hexagonal LuNi₅ (P6/mmm)
functional: r²SCAN
shear modulus μ: 83.5 GPa
E: 216 GPa
ν: 0.29
crystallographic density Dx: 10 g/cc
bulk modulus (K): 172 GPa
elastic anisotropy index Aᵁ: 0.11

Ag2Au5Al2 (C2/m)
functional: r²SCAN
shear modulus μ: 29.3 GPa
E: 81.0 GPa
ν: 0.38
crystallographic density Dx: 13.4 g/cc
bulk modulus (K): 112 GPa
elastic anisotropy index Aᵁ: 0.49

orthorhombic Rh₅Sr₂Zn₅ (Pmmm)
functional: r²SCAN
shear modulus μ: 52.7 GPa
E: 137 GPa
ν: 0.30
crystallographic density Dx: 8.09 g/cc
bulk modulus (K): 114 GPa
elastic anisotropy index Aᵁ: 0.20

orthorhombic B₄CrNi₂ (Immm)
functional: r²SCAN
shear modulus μ: 153 GPa
E: 383 GPa
ν: 0.25
crystallographic density Dx: 6.43 g/cc
bulk modulus (K): 254 GPa
elastic anisotropy index Aᵁ: 0.15

cubic Ca₂InMg (Fm3̄m)
functional: r²SCAN
shear modulus μ: 21.9 GPa
E: 53.7 GPa
ν: 0.23
crystallographic density Dx: 3.14 g/cc
bulk modulus (K): 33.0 GPa
elastic anisotropy index Aᵁ: 3.0

Ba2Pt5Au5 (Pmmm)
functional: r²SCAN
shear modulus μ: 50.8 GPa
E: 135 GPa
ν: 0.33
crystallographic density Dx: 15 g/cc
bulk modulus (K): 129 GPa
elastic anisotropy index Aᵁ: 0.15

EuPd3S4 (Pm-3n)
functional: r²SCAN
shear modulus μ: 37.7 GPa
E: 101 GPa
ν: 0.34
crystallographic density Dx: 6.59 g/cc
bulk modulus (K): 106 GPa
elastic anisotropy index Aᵁ: 0.10
measured: EuPd3S4 (cubic, charge-ordered NaPt3O4-derived, Pm-3): bulk modulus 109.7 GPa (300 K, synchrotron powder XRD)

tetragonal FeHf₂In (P4/mmm)
functional: r²SCAN
shear modulus μ: 48.1 GPa
E: 127 GPa
ν: 0.32
crystallographic density Dx: 11.6 g/cc
bulk modulus (K): 120 GPa
elastic anisotropy index Aᵁ: 0.56

tetragonal Ag₅Mg₄Zn (P4/mmm)
functional: r²SCAN
shear modulus μ: 31.0 GPa
E: 81.9 GPa
ν: 0.32
crystallographic density Dx: 6.67 g/cc
bulk modulus (K): 76.1 GPa
elastic anisotropy index Aᵁ: 3.3

monoclinic Mn₂Se₆Ta (C2/m)
functional: r2SCAN+rVV10
shear modulus μ: 21.9 GPa
E: 54.8 GPa
ν: 0.25
crystallographic density Dx: 6.44 g/cc
bulk modulus (K): 31.8 GPa
elastic anisotropy index Aᵁ: 2.5

monoclinic Ag₂Au₈Sc (C2/m)
functional: r²SCAN
shear modulus μ: 33.7 GPa
E: 93.4 GPa
ν: 0.39
crystallographic density Dx: 15.7 g/cc
bulk modulus (K): 137 GPa
elastic anisotropy index Aᵁ: 0.75

tetragonal Ba₃O₅Sc₂Te (P4/mmm)
functional: r²SCAN
shear modulus μ: 48.0 GPa
E: 120 GPa
ν: 0.25
crystallographic density Dx: 5.62 g/cc
bulk modulus (K): 76.6 GPa
elastic anisotropy index Aᵁ: 0.56

rhombohedral MgOSc₂ (R3̄m)
functional: r²SCAN
shear modulus μ: 42.3 GPa
E: 108 GPa
ν: 0.28
crystallographic density Dx: 3.13 g/cc
bulk modulus (K): 80.9 GPa
elastic anisotropy index Aᵁ: 4.1

monoclinic calcium metaborate dihydrate (C2/c)
functional: r²SCAN
shear modulus μ: 41.6 GPa
E: 106 GPa
ν: 0.27
crystallographic density Dx: 2.55 g/cc
bulk modulus (K): 74.0 GPa
elastic anisotropy index Aᵁ: 1.7
measured: density 2.54 g/cm³ (vimsite)

RhIrTaO6 (P42nm)
functional: r²SCAN
shear modulus μ: 94.4 GPa
E: 253 GPa
ν: 0.34
crystallographic density Dx: 9.56 g/cc
bulk modulus (K): 265 GPa
elastic anisotropy index Aᵁ: 2.4

tetragonal Al₂CoMn (P4/mmm)
functional: r²SCAN
shear modulus μ: 100 GPa
E: 235 GPa
ν: 0.17
crystallographic density Dx: 5.62 g/cc
bulk modulus (K): 119 GPa
elastic anisotropy index Aᵁ: 1.2